Crystal, Symmetry, System, Theory, Remark, Result, observed
orthorhombic FeSc2Si2, "Immm, No. 71", -, DFT-PBEsol, without LO-TO splitting, highest phonon wavenumber at q = 0 (without LO–TO splitting) 442 cm⁻¹, -
monoclinic Sc3Au2Zn2Sn2, "Cm, No. 8", -, r²SCAN+SOC, -, volume per atom 20 Å^3/atom, -
trigonal Na2SrSe2, "P-3m1, No. 164", -, DFT-PBEsol, -, min. optical phonon freq. at Γ (imag. as negative) 90.57 cm⁻¹; average electronic part of the relative permittivity 4.547; direction-averaged n(0) 2.132; signed birefringence (n_ε − n_ω) -0.034, -
hexagonal YIr2In, "P63/mmc, No. 194", -, DFT-PBEsol, "doubtful: the average over energy may be far from the value at the Fermi level itself, and can even change the other way", electronic density of states near the Fermi level (within about 0.2 eV) 1.107 states/eV per atom, -
trigonal CuSc2AlO5, "P3m1, No. 156", -, RPA@r²SCAN, -, heat of formation -2.8 eV atom⁻¹, -
orthorhombic AgScInAl, "Pmmm, No. 47", -, DFT-PBEsol, -, electronic density of states near the Fermi level (within about 0.2 eV) 0.523 states/eV per atom; mean magnitude of the group velocity on the Fermi surface 6.092 10⁵ m/s, -
triclinic CuMnO2, "P-1, No. 2", "(001) biaxial strain, ε = +1%", DFT-PBEsol, -, maximum site-projected spin moment 3.492 Bohr magnetons; strain energy per atom 1.010 meV per atom; avg. in-plane stress (+ = tension) 1.734 GPa, "unstrained CuMnO2 (triclinic, magnetically ordered, P-1): ordered moment = 3.05 μB (powder, for Mn, earlier neutron diffraction)"
trigonal LaBiGeN2O2, "P3m1, No. 156", -, WC, -, calculated E_g 1.1 eV, -
Ag2CoSnS4, I-42m, -, MS-PBEl, doubtful: it includes the strain energy of another functional's geometry, heat of formation -0.2 eV atom⁻¹, -
orthorhombic Ba3SrNi4O8, "Imm2, No. 44", uniaxial strain ε = +1% along [001], DFT-PBEsol, doubtful: the gap is so narrow that the bands may be inverted, conduction-band effective mass 1.95 m₀, -
trigonal Pb3SnCd2Te6, "P3m1, No. 156", -, AM05, -, calculated E_g 0.0 eV, -
BaNiPdP4, I-4m2, -1.5% uniaxial strain along [100], DFT-HSE06, -, electronic density of states near the Fermi level (within about 0.2 eV) 0.227 states/eV per atom; strain energy per atom 0.578 meV per atom; longitudinal stress in uniaxial tension (+) or compression (−) -0.829 GPa, -